Calculated properties

Calculations on the In3Al2P5 (100) surface (space group #119) (t_film = 6.1 Å) with PBE yield a calculated electronic band gap of 0.39 eV. Experimentally, In3Al2P5 (alloy, P63mc) has a band gap of 2.23 eV (nanostructure, 300 K, photoluminescence).
Calculations on a sheet of ZnSnS2 (space group R3m) (2 layers) with PBE0@PBE yield a calculated electronic band gap of 2.66 eV.
With r2SCAN+D3(BJ), we obtain for As2O3 (space group #43) a calculated electronic band gap of 3.81 eV. Measurements on As2O3 (monoclinic, P21/c) find a band gap of 4.0 eV.
With GW (G0W0@LDA), we obtain for W2TeSe3 (space group #156) (remark: doubtful) a calculated electronic band gap of 0.99 eV.
Calculations on InAlO3 (space group #12) with HSE06@PBE yield a calculated electronic band gap of 4.02 eV.
With HSE06, we obtain for the Pb2SeTe (11-20) surface (space group #166) (t_film = 9.0 Å) a calculated electronic band gap of 1.58 eV. Experiment gives bulk PbSe0.5Te0.5 (alloy, Fm-3m) a band gap of 0.3 eV (300 K, optical gap).
With PBEsol+D3, we obtain for a sheet of BiSbTe3 (space group C2/m) (1 layer) a calculated electronic band gap of 0.90 eV.
With r2SCAN+D4, we obtain for Ga2TeSe (space group #160) a calculated electronic band gap of 0.85 eV. As measured, GaTe0.5Se0.5 (alloy, monoclinic, C2/m) has a band gap of 1.8 eV (nanostructure, photoluminescence).
With PBEsol, we obtain for a (010) film of Ba2GeSi (about 8 Å thick (on the ordered crystal's own axes), with Pb for the outermost Si) a calculated electronic band gap of 0.00 eV.
With r2SCAN, we obtain for the (110) surface of RuNiGe2 (space group P4/mmm) (8.5 Å film) a calculated electronic band gap of 0.00 eV.
Calculations on fergusonite LaNbO4 (space group C2/c) with HSE06@PBE yield a calculated electronic band gap of 5.59 eV. In the lab, it shows a band gap of 4.35 eV (monoclinic fergusonite, powder, UV-vis diffuse reflectance).
Calculations on the (010) surface of Li3AuS2 (space group Ibam) (16.9 Å film) with HSE06@PBE yield a calculated electronic band gap of 2.71 eV.
With PBE0@PBE, we obtain for the BaCaF4 (11-20) surface (space group #166) (t_film = 8.3 Å) a calculated electronic band gap of 8.20 eV.
Calculations on the wurtzite MgTe (10-10) surface (space group #186) (t_film = 8.0 Å) with PBE yield a calculated electronic band gap of 2.48 eV. In experiments on bulk MgTe (β, wurtzite, P63mc), the band gap is 3.49 eV (direct).
With RPBE, we obtain for CdInAlO4 (space group #160) a calculated electronic band gap of 1.06 eV.
Calculations on CdZnSe2 (space group #160) with rSCAN yield a calculated electronic band gap of 1.08 eV. Experiment gives CdZnSe2 (alloy, F-43m) a band gap of 2.1 eV (experimental value quoted from Adachi's 2009 compilation).
Calculations on a (001) film of LiTiO2 (about 8 Å thick, with Fe for the outermost Ti) with PBEsol yield a calculated electronic band gap of 0.00 eV.
Calculations on the corundum-type In2O3 (0001) surface (space group #167) (t_film = 7.3 Å) with PBE yield a calculated electronic band gap of 1.69 eV. Measurements on bulk In2O3 (corundum type, R-3c) find a band gap of 3.0 eV (approximate).
Calculations on a sheet of tetragonal BiOCl (space group P4/nmm) (2 layers) with PBE+D3(BJ) yield a calculated electronic band gap of 2.69 eV. Experiment gives bulk BiOCl (matlockite (PbFCl type), P4/nmm) a band gap of 3.4 eV (approximate).
Calculations on NbP (space group #43) with WC yield a calculated electronic band gap of 0.00 eV. Measurements on NbP (non-centrosymmetric tetragonal, I41md) find a band gap of 0 eV (metallic, no gap).
Calculations on the LiAlS2 (11-20) surface (space group #160) (t_film = 7.6 Å) with PBE yield a calculated electronic band gap of 2.59 eV.
Calculations on MgAg2Cd (space group Fm-3m) with PBEsol yield a calculated electronic band gap of 0.00 eV.
Calculations on a 2D slab of BN (space group #187) (3L) with LDA yield a calculated electronic band gap of 4.23 eV. Experiment gives BN (P-6m2) an optical gap of 5.83 eV (film, 1 layer, UV-vis absorption).
Calculations on a 2D slab of SnGeSeTe (space group #6) (3L) with LDA yield a calculated electronic band gap of 0.36 eV.
Calculations on a sheet of CuSnO2 (space group P4mm) (2 layers) with LDA+U yield a calculated electronic band gap of 0.00 eV.
Calculations on Sr2HfZrO6 (space group #14) with HSE06@PBE yield a calculated electronic band gap of 5.75 eV.
Calculations on Na2PNbS6 (space group R3) with PBE yield a calculated electronic band gap of 0.53 eV.
With PBE+D3(BJ), we obtain for the (11-20) surface of In2GaSb3 (space group P3m1) (9.0 Å film) a calculated electronic band gap of 0.66 eV.
Calculations on the wurtzite ZnO (10-10) surface (space group #186) (t_film = 8.5 Å) with PBE yield a calculated electronic band gap of 1.03 eV. When bulk ZnO (wurtzite, P63mc) is measured, the band gap is 3.4 eV (300 K).
With r2SCANh, we obtain for TaNbP2 (space group #8) a calculated electronic band gap of 0.00 eV.
Calculations on the (110) surface of Co (space group Fm-3m) (11.2 Å film) with PBE yield a calculated electronic band gap of 0.00 eV. Measurements on bulk Co (A1, Fm-3m) find a band gap of 0 eV (metallic, no gap).
With HSE06@PBE, we obtain for the (11-20) surface of MgSiN2 (space group R3m) (4.6 Å film) a calculated electronic band gap of 2.51 eV. As measured, bulk MgSiN2 (wurtzite-type superstructure, orthorhombic, Pna21) has a band gap of 5.6 eV (powder, X-ray absorption and emission spectroscopy).